Calculated properties

Compound & Space group & System & Functional & Remark & Bulk modulus [GPa] & lab value \\
\hline
IrNiSi2 & Pmm2 & - & DFT-PBEsol & - & 221 & - \\
Ba₂SiS₂Se₂ & P2₁/m, monoclinic & - & PET-OMat-S (machine-learned potential) & - & 27 & - \\
In₂Rh & Fm3̄m, cubic & - & DFT-PBEsol & - & 109 & - \\
Co2NiFe3 & C2/m & - & DFT-PBEsol & - & 208 & - \\
Pb₂TeCl₂ & P3̄m1, trigonal & - & DFT-PBEsol & - & 36 & - \\
Sn₄GaZnCo₆ & P6/mmm, hexagonal & - & PET-OMat-S (machine-learned potential) & - & 114 & - \\
Ag2CuSnS4 & Fmm2 & - & PET-OMat-S (machine-learned potential) & - & 59 & - \\
In₂AgPS₂ & I4̄m2, tetragonal & - & DFT (LDA) & - & 71 & - \\
MgO₂ & Pa3̄, cubic & - & DFT-r2SCAN & - & 146 & - \\
TaZrLa₂Ge₂ & Immm, orthorhombic & - & DFT-HSE06 & - & 58 & - \\
Mg₅CdS₅Se & P3m1, trigonal & - & PET-OMAD-S (machine-learned potential) & - & 55 & - \\
AlNiMoW & F4̄3m, cubic & - & PET-OMat-S (machine-learned potential) & - & 202 & - \\
MoAs₂ & C2/m, monoclinic & under 20 GPa pressure & DFT-r2SCAN & - & 239 & - \\
Zr₂CO & R3̄m, rhombohedral & - & DFT-PBEsol & - & 216 & - \\
AuSbO₄ & C2/c, monoclinic & - & PET-OMAD-S (machine-learned potential) & - & 44 & - \\
In₃CrNb₂Hf₆ & Cmmm, orthorhombic & - & DFT-PBEsol & - & 122 & - \\
Hf₃Sb & Pm3̄n, cubic & - & DFT-HSE06 & - & 116 & - \\
Mg₂CaS₃ & P3̄m1, trigonal & - & PET-MAD-S 1.6 (machine-learned potential) & - & 73 & - \\
Sc₂LaBaO₆ & Fm3̄m, cubic & - & DFT-HSE06 & - & 149 & - \\
ZnHf₅ & P6̄2m, hexagonal & - & DFT-HSE06 & - & 104 & - \\
Ta3PtN & Pmmm & - & DFT-PBEsol & - & 256 & - \\
BiZn₄Ba₂P₃ & C222, orthorhombic & - & MACE-MPA-0 (machine-learned potential) & doubtful: it relaxed to a cell whose proportions differ from the given one's by over 8% & 62 & - \\
Sn₄Au₃InCu₄ & I4̄2m, tetragonal & - & SevenNet-0 (machine-learned potential) & - & 78 & - \\
ZnHgCd₂STe₃ & Amm2, orthorhombic & - & DFT-PBEsol & - & 45 & - \\
Ga₃Rh₂Ru & P4/mmm, tetragonal & - & DFT-PBEsol & - & 218 & - \\
AgCoTi₄ & P4/mmm, tetragonal & - & EAM (force field) & doubtful: it relaxed to a cell whose proportions differ from the given one's by over 8% & 108 & - \\
In₃PtPd₂ & P3̄m1, trigonal & - & PET-OMAD-S (machine-learned potential) & - & 132 & - \\
Be₂MgP₂ & P3̄m1, trigonal & - & DFT-r2SCAN & - & 94 & - \\
AlNaTe₂ & P4̄m2, tetragonal & - & PET-MAD-S 1.6 (machine-learned potential) & - & 29 & - \\
NbAs & I4₁md, tetragonal & - & DFT-r2SCAN & - & 172 & bulk modulus 179.6 GPa (tetragonal, powder, 300 K, high-pressure XRD) \\
Zn2Ga2Sn2BiSb5 & C2 & - & DFT-PBEsol & - & 47 & - \\
ZnHgMgS₃ & Pmm2, orthorhombic & - & DFT-PBEsol & - & 65 & - \\